When HfO2 (phase not stated) is measured, the smallest direct gap is 5.9 eV. When OII-HfO2 is calculated with DFT-r2SCAN, the computed direct band gap is 3.97 eV.
We ran r2SCAN+rVV10 on UAuSb2 [No. 129] and found that its ρ_calc is 11.62 g/cc, its E_compound − E_competing phases is -12 meV atom⁻¹, its E_coh per atom is 4.33 eV atom⁻¹ and its density of states at the Fermi level is 0.35 per eV per atom.
We ran the study of doping limits (r2SCAN, against HSE06's band edges) on In3AlP4 [No. 215] and found that its n-type Fermi-level limit below EC is -0.449 eV and its p-type doping limit relative to the valence band maximum is -0.15 eV.
When In-site Co in InAlN2 [No. 26] is calculated with the study of a defect (r2SCAN, against HSE06's band edges), the defect formation energy for a midgap Fermi level, minimized over the allowed atomic chemical potentials is 1.64 eV.
We ran HSE06 with spin-orbit coupling where it matters, over all directions on Er2Sn2O7 [No. 227] (remark: without spin-orbit coupling) and found that its electron effective mass m* is 0.35 m_0.
Experimentally, the (110) surface of ZnSe (F-43m) has an ionisation energy of 6.82 eV ((110) face) and an electron affinity of 4.12 eV ((110) face, photoemission ionisation energy minus band gap). We ran r2SCAN+rVV10 on ZnSe(110) surface and found that its semilocal ionization energy is 5.93 eV and its EA (semi-local DFT) is 4.06 eV.
When Ba15YbHf16O48 [No. 8] is calculated with r2SCAN0, the cell volume per atom is 14.4 Å³ per atom.
We ran DFT-r2SCAN on interstitial S in TaNi6Al [No. 194] and found that its binding energy (BE) of one additional S atom is -2.82 eV, its volume change on inserting one S atom is 18.7 Å^3 and its change in the cell's net magnetic moment due to a single sulfur interstitial is 0.00 Bohr magnetons.